The (10-10) surface of RbPt (space group P63/mmc) was studied in GGA-PBE, where its vacuum work function equals 1.75 eV.

The (001) surface of LuAcSi (space group I4/mmm) was studied in r2SCAN+rVV10, where its surface energy equals 0.70 J/m².

Within r²SCAN, PrPt5 (space group P6/mmm) (remark: 4f moments left out) is found to have a magnetic moment per atom of 0.00 μB per atom.

Within B3LYP-D3(BJ) saddle energies with OrbMol vibrations in Eyring rates, HF + O=C(O)C(Cl)(Cl)Cl (240 °C, 20000 Pa) (remark: the pressure is the additive's, beside 1,000 Pa of HF) is found to have a share of the nitride etch rate (ER) from the helper molecule of 0.98, a log₁₀ of the nitride etch rate (ER) in nanometers per minute of -1.32 and a log₁₀ S (selectivity for nitride) of 4.58.

Ca3Pd13Sb2 (space group P4/mmm) was studied in a learned potential, on a structure that the potential relaxed and DFT didn't, where its MLIP-relaxed volume (no DFT relaxation) equals 17.35 Å^3/atom, its energy of formation ΔEf from a machine-learned interatomic potential at the geometry optimized with that potential rather than DFT equals -0.543 eV per atom and its ML-potential decomposition energy (negative if stable, structure relaxed by the potential and not by DFT) equals 34 meV atom⁻¹.

Re2Al (space group I4/mmm) was studied in GGA-PBE, where its calculated electronic band gap equals 0.00 eV.

CsAsO2 (space group Pbcm) was studied in r2SCAN+rVV10, where its E_f equals -1.67 eV per atom.

Within the study of a defect (r2SCAN+rVV10, against HSE06's band edges, with one trapped carrier's self-interaction removed), Bi on Po's site in Po2O3(SO4) (space group Pmn21) is found to have a defect formation energy E_f (EF at midgap, most favorable chemical potentials) of 0.40 eV.

KHF2 (potassium acid fluoride) (space group Pa-3) was studied in r2SCAN+rVV10 (remark: without LO-TO splitting), where its highest Γ-point phonon frequency equals 1448 cm⁻¹. Measurements on KHF2 (I4/mcm) find a highest zone-centre phonon of 1450 cm⁻¹ (infrared absorption between 90 and 293 K).

Within HSE06+D3, ZrSn5S12 (space group P2/m) is found to have a magnetic moment per atom of 0.00 μB per atom.

LaCuC (space group C2/m) was studied in r2SCAN+rVV10, where its cell volume per atom equals 18.6 Å^3/atom.

TlAlO2 (space group R32) was studied in an optimally tuned hybrid with spin-orbit coupling, where its calculated electronic band gap equals 3.77 eV.

K3ScBr6 (space group C2) was studied in HSE06, where its calculated minimum vertical gap between the valence and conduction bands equals 4.88 eV.

Within r²SCAN, interstitial H in Pr3Pd6Ga2 (space group Immm) (remark: 4f moments left out) is found to have an Eb of one added H atom of 0.18 eV, a V(host + one H atom) − V(host) of 3.6 Å³ and a M_tot(host cell + one H atom) − M_tot(host cell) of 0.00 μ_B.

AgRhO2 (space group P6_3/mmc) was studied in r2SCAN+rVV10, where its E_f equals -0.74 eV per atom.

scheelite zirconium orthogermanate was studied in r²SCAN, where its crystallographic density Dx equals 6.02 g/cm³, its energy above the lowest-energy combination of other phases equals -15 meV atom⁻¹ and its cohesive energy equals 6.29 eV per atom.

a two-thirds H-terminated, one-third Br-terminated Si(111) surface held at +0.7% strain was studied in VASP (PBE), where its grafting energy equals -0.245 eV per site, its ionisation potential equals 5.10 eV and its surface electron affinity equals 4.57 eV.

Within NEVPT2, LiScO2 (space group I41/amd) is found to have a Cr³⁺ ⁴T2 band energy of 1.99 eV and a position of the Cr³⁺ ⁴T_1(⁴F) absorption band of 3.02 eV.

Within our DFT code (r2SCAN), niobium-doped MoSe2 with a dopant concentration of 10^19.6 cm⁻³, annealed at 425 °C after growth at 900 °C, an anion share of 0.3 and a hydrogen partial pressure of 10^−3.5 bar (remark: an upper limit) is found to have a log₁₀ of the concentration of compensating charges in cm⁻³ of 12.

Within r²SCAN, NbGa2 (space group Cmcm) is found to have a magnetic moment per atom of 0.00 μB per atom.

CrCl2 (chromium dichloride) (space group C2/m) was studied in HSE06+D3, where its calculated minimum vertical gap between the valence and conduction bands equals 3.32 eV and its crystallographic density Dx equals 3.11 g/cm³. Measurements on CrCl2 (Pnnm) find a density of 2.88 g/cm³ (298 K).

Within r²SCAN, rock-salt TlBr (space group Fm-3m) is found to have a cell volume per atom of 37.3 Å^3/atom. In the lab, TlBr (Pm-3m) shows a volume of 31.52 Å³/atom (diffraction).

NiAs-type PtPb (10-11) was studied in r2SCAN+rVV10, where its surface energy equals 1.21 J/m².

InSnF3 (space group P212121) was studied in HSE06, where its calculated minimum vertical gap between the valence and conduction bands equals 2.74 eV.

Within GGA-PBE, BaRh (11-20) (space group P6_3/mmc) is found to have a surface energy of 0.61 J/m².

LiLu2Pd (space group Fm-3m) was studied in r²SCAN, where its cell volume per atom equals 20.7 Å^3/atom.

magnesium-doped GaAs containing 40 mol% AlAs, with a dopant concentration of 10^18.3 cm⁻³, grown at 850 °C and anion share 0.7 was studied in HSE (33% exact exchange) defect energies in mass action, where its log10 p (cm^-3) equals 18.13, its log₁₀ of the concentration of compensating charges in cm⁻³ equals 14.78 and its dopant supersaturation equals -0.214 eV.

Within VASP (PBEsol), 900 °C-grown Ge_(1−x)Si_x:Al (x = 35%, Al concentration 10^19.5 cm⁻³) (remark: in holes, at the solubility limit) is found to have a log₁₀ of the upper limit on doping in cm⁻³ of 20.54.

Within an estimate of Eu²⁺'s light (r2SCAN+U ΔSCF and a learned potential's force constants, scaled to measurement), RbKSiF6 (space group F-43m) is found to have an estimated energy of the Eu(II) 5d → 4f emission transition of 3.71 eV.

Co2Al9 (space group P2_1/c) was studied in r²SCAN, where its calculated electronic band gap equals 0.00 eV.

Within r²SCAN, Mg2Zr5C3N3 (space group R3m) is found to have an E_f of -1.25 eV per atom.

Within r²SCAN, Mg2NbGa2B4 (space group P-3m1) is found to have a cell volume per atom of 12.3 Å^3/atom.